Simulation summary

We ran r2SCAN meta-GGA on SrAu₃Zn₂ (space group Cmcm, #63) and found that its volume is 20.9 Å³/atom.
When Ag₂ZnGeSeS₃ (space group Cm, #8) is calculated with r2SCAN+rVV10, the volume is 21.9 Å³/atom.
When Ni₅Ir₄ (space group I4/mmm, #139) is calculated with r2SCAN meta-GGA, the volume is 12.3 Å³/atom.
We ran r2SCAN+rVV10 on Hg₄CdSe₅ (space group I-4m2, #119) and found that its volume is 28.9 Å³/atom.
We ran r2SCAN meta-GGA on Ti₂SnO₆ (space group P4₂/mnm, #136) and found that its volume is 11.0 Å³/atom.
We ran r2SCAN+rVV10 on La₁₆RePd₁₅Sb₃₂ (space group I-42m, #121) and found that its volume is 25.6 Å³/atom.
When HfIn (space group P4/mmm, #123) is calculated with r2SCAN meta-GGA, the volume is 21.3 Å³/atom.
We ran r2SCAN meta-GGA on Ti₃RhC₂ (space group P6₃/mmc, #194) and found that its volume is 11.8 Å³/atom.
We ran r2SCAN+rVV10 on Sc₃Mg₂ (space group Cmcm, #63) and found that its volume is 23.5 Å³/atom.
We ran r2SCAN meta-GGA on Zr2NiGa8 (space group P4/mmm) and found that its volume is 16.4 Å³/atom.
When ternary skutterudite Ge3Ir2S3 (space group R-3) is calculated with r2SCAN+rVV10, the volume is 17.9 Å³/atom.
We ran r2SCAN meta-GGA on YSb3Te6 (space group P21/m) and found that its volume is 34.6 Å³/atom.
When Rb₂K₂OI₂ (space group I4/mmm, #139) is calculated with r2SCAN+rVV10, the volume is 35.9 Å³/atom.
When Ba3YCr4(PO4)8 (space group C2) is calculated with r2SCAN+U, the volume is 13.0 Å³/atom.
We ran r2SCAN+rVV10 on CsAuSnS₃ (space group C2/m, #12) and found that its volume is 30.2 Å³/atom.
When Hf₄AlC₂N (space group P6₃/mmc, #194) is calculated with r2SCAN meta-GGA, the volume is 14.2 Å³/atom.
We ran r2SCAN meta-GGA on K₃Al₂As₃ (space group P2₁/m, #11) and found that its volume is 27.9 Å³/atom. As measured, it has a volume of 27.73 Å³/atom (293 K, diffraction).
When Rb₆Na₄Tl₁₂Pb (space group Im-3, #204) is calculated with r2SCAN+rVV10, the volume is 34.1 Å³/atom.
We ran r2SCAN meta-GGA on CoCu (space group R-3m, #166) and found that its volume is 11.2 Å³/atom.
When HfTaC (space group Pnma, #62) is calculated with r2SCAN meta-GGA, the volume is 14.9 Å³/atom.
When Tl-2201 (Tl₂Ba₂CuO₆) (space group I4/mmm, #139) is calculated with r2SCAN meta-GGA, the volume is 16.0 Å³/atom. Measurements on Tl2Ba2CuO6 (Cmce) find a volume of 15.87 Å³/atom (diffraction).
We ran r2SCAN+rVV10 on half-Heusler LiMgSb (space group F-43m) and found that its volume is 24.1 Å³/atom.
When Cu₂CdSiSe₂S₂ (space group C2, #5) is calculated with r2SCAN+rVV10, the volume is 20.4 Å³/atom.
We ran r2SCAN+rVV10 on Cd(OCN)₂ (space group P-3m1, #164) and found that its volume is 14.6 Å³/atom.
When Mg₂AsN₃ (space group Imm2, #44) is calculated with r2SCAN meta-GGA, the volume is 12.1 Å³/atom.
When Mg4CdTe5 (space group P3m1) is calculated with r2SCAN meta-GGA, the volume is 34.1 Å³/atom.
We ran r2SCAN+rVV10 on Ge4As2Te7 (space group R-3m) and found that its volume is 27.1 Å³/atom.
When NbMnIr (space group Imma, #74) is calculated with r2SCAN meta-GGA, the volume is 15.1 Å³/atom.
We ran r2SCAN meta-GGA on Sc16Ge15MoO56 (space group R-3m) and found that its volume is 10.2 Å³/atom.
When Zn₃MoN₄ (space group Pmn2₁, #31) is calculated with r2SCAN meta-GGA, the volume is 12.1 Å³/atom. In experiments on Zn3MoN4 (Pmn21), the volume is 12.33 Å³/atom (295 K, diffraction).
We ran r2SCAN meta-GGA on NbMoBe₄ (space group P-3m1, #164) and found that its volume is 11.0 Å³/atom.
When InTe (space group P6₃/mmc, #194) is calculated with r2SCAN+rVV10, the volume is 36.1 Å³/atom. In the lab, InTe (Fm-3m) shows a volume of 29.22 Å³/atom (diffraction).